Simulation summary

Within PBEsol, cubic Al3BeIr4 (Im-3m) is found to have an E_form of -0.85 eV/atom.
Within r2SCAN+rVV10, wulfenite (MoPbO4) (I41/a) is found to have an E_form of -2.00 eV/atom. Experimentally, it has a formation enthalpy of -249.9 kcal/mol, or -1.806 eV/atom (298 K).
Within PBEsol, Li2MgCl4 (Pc) is found to have an E_form of -1.85 eV/atom.
Within HSE06, spinel Ga2CdO4 is found to have an E_form of -1.72 eV/atom. Experiment gives it a formation enthalpy of -1356 kJ/mol (298 K, Kubaschewski's thermochemical tables).
Within r2SCAN, rhombohedral KSCl6 (R-3m) is found to have an E_form of -0.62 eV/atom.
Within r2SCAN+rVV10, brucite MgO2H2 is found to have an E_form of -1.91 eV/atom. When MgO2H2 (P-3m1) is measured, the formation enthalpy is -924.5 kJ/mol, or -1.9164 eV/atom (brucite, 298 K, calorimetry).
Within r2SCAN, tetragonal Ga2BeCoTh (I4mm) is found to have an E_form of -0.35 eV/atom.
Within r2SCAN, Pd2AgH3 (Immm) is found to have an E_form of -0.01 eV/atom.
V4C3H (R-3m) was studied in r2SCAN, where its E_form equals -0.53 eV/atom.
Cu2Ta3S6 (Cmcm) was studied in optB86b-vdW, where its E_form equals -0.96 eV/atom.
Na2FeAgAs2 (P-4m2) was studied in r2SCAN, where its E_form equals -0.33 eV/atom.
cubic TiCu4Se4 (P-43m) was studied in r2SCAN, where its E_form equals -0.58 eV/atom.
Within r2SCAN, tetragonal Ag4CuMg4Dy (P4mm) is found to have an E_form of -0.20 eV/atom.
Within r2SCAN, orthorhombic NbNS (Pmmn) is found to have an E_form of -1.03 eV/atom.
Within r2SCAN, hexagonal Rh6LiSiB3 (P-6m2) is found to have an E_form of -0.42 eV/atom.
Within r2SCAN+rVV10, rhombohedral ZnCaAsF (R-3m) is found to have an E_form of -2.06 eV/atom.